Simulation summary

lead aluminum hafnium oxide (PbAl2HfO6) (space group P4/mmm) / MACE-MPA-0 (machine-learned potential) / volume 10.5 Å³ per atom
HgCuAs (space group P4/nmm), at 3 GPa / DFT (PBEsol) / volume 17.3 Å³ per atom
indium gallium selenide (InGaSe2) (space group R3m), biaxial ε∥ = +2%, (0001) plane / PET-MAD-S 1.6+D3(BJ) (machine-learned potential) / volume 27.4 Å³ per atom
BN (space group F-43m) / AM05 / volume 5.9 Å³ per atom [observed: volume = 5.91 Å³/atom (diffraction)]
cerium silicide (CeSi) (space group Pnma), ε_[010] = -3%, uniaxial / CHGNet 0.3.0 (machine-learned potential) / volume 22.7 Å³ per atom [observed: unstrained CeSi (Pnma): volume = 24.42 Å³/atom (diffraction)]
CuZn2InSe4 (space group I-42m), at 0.5 GPa / PET-MAD-S 1.6+D3(BJ) (machine-learned potential) / volume 23.1 Å³ per atom
tantalum arsenide (Ta3As5) (space group Pmmm), 12 GPa / DFT (r2SCAN) / volume 15.9 Å³ per atom
lithium strontium germanide (LiSr2Ge3) (space group Pnnm) / MACE-MPA-0 (machine-learned potential) / volume 25.5 Å³ per atom
mercury oxide (Hg2O) (space group Pn-3m) / DFT (PBEsol) / volume 22.7 Å³ per atom
titanium silicide (TiSi) (space group Cmmm) / DFT-LDA / volume 13.8 Å³ per atom
CoNi3Si4 (space group R3), -0.5% biaxial strain in the (0001) plane / DFT (PBEsol) / volume 10.9 Å³ per atom
NaAgSc2Te2Se2 (space group P4/mmm) / PET-OMat-S (machine-learned potential) / volume 24.2 Å³ per atom